Computed values

According to r²SCAN+rVV10 shifted to the HSE06 gap, C6H14Ge3N2O6 [P21212, No. 18] has a refractive index at long wavelengths of 1.63, an electronic permittivity of 2.67, a refractive index at 589 nm of 1.65, a birefringence at long wavelengths of 0.019, a birefringence at 589 nm of 0.019 and a Abbe number of 58.

According to r²SCAN shifted to the HSE06 gap, BeNa2GeSe4 [I-4, No. 82] has a refractive index at long wavelengths of 2.33, an electronic permittivity of 5.42, a refractive index at 589 nm of 2.49, a birefringence at long wavelengths of 0.074, a birefringence at 589 nm of 0.069 and a Abbe number of 10.

According to r²SCAN+rVV10 shifted to the HSE06 gap, C2H4LiO5P [P21/c, No. 14] has a refractive index at long wavelengths of 1.58, an electronic permittivity of 2.49, a refractive index at 589 nm of 1.59, a birefringence at long wavelengths of 0.121, a birefringence at 589 nm of 0.126 and a Abbe number of 68.

At the r²SCAN+rVV10 shifted to the HSE06 gap level, C8H14O2N2 [P-1] shows a refractive index at long wavelengths of 1.61, an electronic permittivity of 2.61, a refractive index at 589 nm of 1.63, a birefringence at long wavelengths of 0.192, a birefringence at 589 nm of 0.206 and a Abbe number of 57.

At the r²SCAN+rVV10 shifted to the HSE06 gap level, Li2BaGeTe3S [Cm] shows a refractive index at long wavelengths of 2.51, an electronic permittivity of 6.32, a refractive index at 589 nm of 2.79, a birefringence at long wavelengths of 0.135, a birefringence at 589 nm of 0.243 and an onset of direct absorption at 1 per μm of 2.24 eV.

According to r²SCAN+rVV10 shifted to the HSE06 gap, CuK2AsCl6 [C2, No. 5] has a refractive index at long wavelengths of 2.09, an electronic permittivity of 4.38, a refractive index at 589 nm of 2.25, a birefringence at long wavelengths of 0.122, a birefringence at 589 nm of 0.200 and an onset of direct absorption at 1 per μm of 2.91 eV.

According to r²SCAN+rVV10 shifted to the HSE06 gap, NbCs5S4Br2 [Amm2, No. 38] has a refractive index at long wavelengths of 1.85, an electronic permittivity of 3.43, a refractive index at 589 nm of 1.93, a birefringence at long wavelengths of 0.021, a birefringence at 589 nm of 0.023 and a Abbe number of 14.

According to r²SCAN shifted to the HSE06 gap, SrNa4Cl6 [Cmcm, No. 63] has a refractive index at long wavelengths of 1.63, an electronic permittivity of 2.64, a refractive index at 589 nm of 1.65, a birefringence at long wavelengths of 0.014, a birefringence at 589 nm of 0.015 and a Abbe number of 48.

According to r²SCAN+rVV10 shifted to the HSE06 gap, VRb2S3 [C2/m, No. 12] has a refractive index at long wavelengths of 2.09, an electronic permittivity of 4.39, a refractive index at 589 nm of 2.28, a birefringence at long wavelengths of 0.292, a birefringence at 589 nm of 0.462 and an onset of direct absorption at 1 per μm of 2.17 eV.

According to r²SCAN+U shifted to the HSE06 gap, cubic MnSrO3 has a refractive index at long wavelengths of 2.63, an electronic permittivity of 6.93, a refractive index at 589 nm of 3.13, an onset of direct absorption at 1 per μm of 2.36 eV, a calculated onset above band gap of 0.45 eV and an onset of direct absorption at 10 per μm of 2.40 eV. When it is measured, the electronic permittivity is 7.6 (cubic perovskite, ceramic, 300 K, infrared reflectivity above the phonon frequencies).

At the r²SCAN shifted to the HSE06 gap level, SnLa2O2Se3 [Pnma, No. 62] shows a refractive index at long wavelengths of 2.57, an electronic permittivity of 6.59, a refractive index at 589 nm of 2.85, a birefringence at long wavelengths of 0.197, a birefringence at 589 nm of 0.319 and an onset of direct absorption at 1 per μm of 2.12 eV.

According to r²SCAN shifted to the HSE06 gap, PtCdNa2O4 [P2/m, No. 10] has a refractive index at long wavelengths of 2.13, an electronic permittivity of 4.54, a refractive index at 589 nm of 2.21, a birefringence at long wavelengths of 0.210, a birefringence at 589 nm of 0.240 and an onset of direct absorption at 1 per μm of 3.14 eV.